Pt2AgNiSi4 (space group #6) by MACE-MPA-0 (machine-learned potential) → E_form -0.3 eV per atom
YZn2Ga2 (space group #139) by r2SCAN meta-GGA → E_form -0.5 eV per atom
TaAu3 (space group #187) by GGA-PBEsol → E_form 0.0 eV per atom
NaAgIn2Se4 (space group #39) by MS0 (remark: doubtful: it includes the strain energy of another functional's geometry) → E_form -0.6 eV per atom
NbWNi2Rh2 (space group #44) by HSE06 hybrid DFT → E_form 0.0 eV per atom
ordered W0.5Mo0.5ReTe4 (space group #44) by MACE-MPA-0 (machine-learned potential) (remark: doubtful: it includes the strain energy of another functional's geometry) → E_form 0.0 eV per atom
Ti3NbFe (space group #12) by GGA-PBEsol → E_form -0.1 eV per atom
BaCuSi (space group #194) by HSE06 hybrid DFT (remark: doubtful: it includes the strain energy of another functional's geometry) → E_form -0.2 eV per atom
ordered Cd0.5Hg0.5S0.5Se0.5 (space group #156) by HSE06 hybrid DFT → E_form -0.5 eV per atom
Sc2NbB6 (space group #191) by PET-OMAD-S (machine-learned potential) → E_form -1.0 eV per atom
Cu2AgInTiSe4 (space group P-42m) by GGA-PBEsol → E_form -0.4 eV per atom
LiSeAsS (space group #8) by DFT-LDA (remark: doubtful: it includes the strain energy of another functional's geometry) → E_form -0.6 eV per atom
Ru4RhNi (space group #156) by DFT-LDA (remark: doubtful: it includes the strain energy of another functional's geometry) → E_form 0.1 eV per atom
CsCdN3O6 (space group #146) by r2SCAN meta-GGA → E_form -0.7 eV per atom
MgMn2NbO6 (space group #1) by r2SCAN meta-GGA → E_form -2.5 eV per atom
GeS2 (space group P63/mmc) by DFT-LDA (remark: doubtful: it includes the strain energy of another functional's geometry) → E_form 0.0 eV per atom [observed: GeS2 (P21/c): formation enthalpy -125 kJ/mol (at 298 K, by fluorine bomb calorimetry)]